Calculated properties

Crystal & Space group & Case & Method & Remark & Result & lab value \\
\hline
Cr2Fe4CoRu & P-4m2 & (1,1) superlattice & vdW-DF2 & doubtful: it includes the strain energy of another functional's geometry & formation energy 0.17 eV/atom & - \\
BaSrMgZnSi2 & Pmm2 & (1,1) superlattice & PET-OMAD-S (machine-learned potential) & - & elastic Debye temperature 286.6 K & - \\
Sb2SSe2 & - & sheet, two layers, parallel, Se over S & HSE03 & - & ionization potential 5.46 eV & - \\
Mg4Y6AlZn & P2/m & 1 + 1 superlattice & LDA & doubtful: it includes the strain energy of another functional's geometry & formation energy -0.18 eV/atom & - \\
TaWRu4In2 & R-3m & 1 + 1 superlattice & HSE06 & - & density of states within about 0.4 eV of the Fermi level 0.700 states/eV per atom & - \\
La2FeIrPd2Sb4 & P4mm & (1,1) superlattice & WC & - & density of states within about 0.4 eV of the Fermi level 0.648 states/eV per atom & - \\
NaLiTi2S4 & P21/m & (2,2) superlattice & HISS & - & density of states within about 0.4 eV of the Fermi level 0.252 states/eV per atom & - \\
BaCu2O2 & I41/amd & - & r2SCAN & - & volume 16.5 Å³/atom & volume 16.48 Å³/atom (diffraction) \\
AuIn & P63/mmc & - & r2SCAN & - & density 11.59 g/cm³; mean distance to the nearest neighbour 2.828 Å; lattice constant a 4.284 Å; lattice constant c 5.621 Å; mean distance from In to its 6 nearest neighbours 2.845 Å & - \\
Ga4P2AsSb & I-4 & - & GFN1-xTB (tight binding) & - & bulk modulus 63 GPa & - \\
Hf3Zr3Ge2N & P-31m & (2,2) superlattice & HLE17 & - & density of states within about 0.4 eV of the Fermi level 0.829 states/eV per atom & - \\
V2IrRh & Cmmm & (1,1) superlattice & PBEsol & - & elastic Debye temperature 420.6 K & - \\
L1₂-ordered Pt3Ag & - & - & r2SCAN & - & formation energy 0.00 eV/atom & - \\
Te2As2S & - & sheet, parallel-stacked bilayer, Te on top of S & r²SCAN+D3(BJ) & - & binding energy of the two layers 0.346 J/m² & - \\
SrMgPH & P-6m2 & - & PET-OMat-S (machine-learned potential) & - & bulk modulus 49 GPa & - \\
LiNbO3-type MgTiO3 & R3c & - & PBEsol & - & electron effective mass 1.81 m_e & - \\
B27-TiB & - & - & WC & - & density of states within about 0.4 eV of the Fermi level 0.555 states/eV per atom & - \\
Hf2Sc2IrNi2Zn & R3m & (4,4) superlattice & MACE-MPA-0 (machine-learned potential) & - & shear modulus (Hill average) 43.79 GPa; Young's modulus (Hill average) 116.9 GPa; Poisson's ratio (Hill average) 0.335; longitudinal speed of sound in a polycrystal 4.208 km/s; transverse speed of sound in a polycrystal 2.098 km/s; elastic Debye temperature 271.8 K & - \\
Ir3Sn & Pm-3m & - & r2SCAN & doubtful & mean distance to the nearest neighbour 2.801 Å & - \\
Ti2AgAu & Pmm2 & (3,3) superlattice & r2SCAN & - & density of states within about 0.4 eV of the Fermi level 0.732 states/eV per atom; spin polarisation near the Fermi level 14.44 %; largest spin moment on one atom 1.127 μB & - \\
Hf4Cr2ZnCd & Pmmm & (1,1) superlattice & PBEsol & - & volume 17.6 Å³/atom & - \\
Sc2AgMg & Cmcm & - & PBEsol & - & formation energy -0.17 eV/atom & - \\
Cu2GeS3 & Imm2 & - & LDA & doubtful: it includes the strain energy of another functional's geometry & formation energy -0.44 eV/atom & Cu2GeS3 (Cc): formation enthalpy -213.7 kJ/mol (298 K, EMF with Cu4RbCl3I2 solid electrolyte) \\
LiMgPdSn-type MnFeCoGa & - & (1,1) superlattice & PBEsol+DMFT & - & calculated band gap 0.00 eV & - \\